Calculated properties

At the DFT (PBEsol) level, wurtzite AlN (biaxial ε_∥ = +1.6%, (101̄0) plane) shows a ΔE vs. the undeformed cell of 6.414 meV/atom and a half-trace of the in-plane stress tensor (compression negative) of 6.176 GPa.
According to SevenNet-0+D3(BJ) (machine-learned potential), LuScSi₂O₇ (space group C2, No. 5) has a Hill shear modulus of 64.79 GPa, an E_VRH of 169.8 GPa, a VRH Poisson's ratio of 0.311, a polycrystalline longitudinal sound velocity of 6.956 km s⁻¹, a polycrystalline transverse sound velocity of 3.646 km s⁻¹ and a Θ_D (elastic) of 530.0 K.
According to DFT (PBEsol), zinc-blende ZnS (space group F-43m) has a mean atomic volume of 19 Å^3/atom. When it is measured, the volume is 19.84 Å³/atom (diffraction).
At the PET-MAD-S 1.6 (machine-learned potential) level, ordered ZnSe₀.₅Te₀.₅ (space group R3m, No. 160) (biaxial ε_∥ = -1%, (0001) plane) shows a frequency of the lowest Γ-point optical mode (negative values denote imaginary frequencies) of 52.17 cm⁻¹.